1. Co2AlGe2 in P-3m1: r2SCAN B0 153 GPa
2. Fe3BO6 in Pnma: r²SCAN+U B0 197 GPa
3. γ-Ca2SiO4 in Pnma: r2SCAN B0 99 GPa; vs measured: Ca2SiO4 (P21/c): bulk modulus = 103 GPa (powder)
4. Li3MgPd2 in Pmm2: r²SCAN+rVV10 B0 57 GPa
5. NaCaAsO4 in Cmcm: r2SCAN B0 81 GPa
6. Ni2CrSe4 in Imma: r2SCAN B0 73 GPa
7. ZnNiPt2O6 in R3: r2SCAN B0 196 GPa
8. Ti2Ta2In in I4/mmm: r2SCAN B0 137 GPa
9. KZnScS3 in Cmcm: r2SCAN B0 35 GPa
10. Hf4AgZn in P4/mmm: r2SCAN B0 119 GPa
11. CuHgSI in Pna21: r2SCAN B0 36 GPa
12. Hf3Ru4In in Im-3m: r2SCAN B0 207 GPa
13. Pb2Zr3S8 in C2/m: r2SCAN B0 55 GPa
14. ZnTeO4 in Cmmm: r2SCAN B0 146 GPa
15. TbMgGa3 in I-4m2: r2SCAN B0 72 GPa
16. CoNi3Si4 in Pm: r2SCAN B0 190 GPa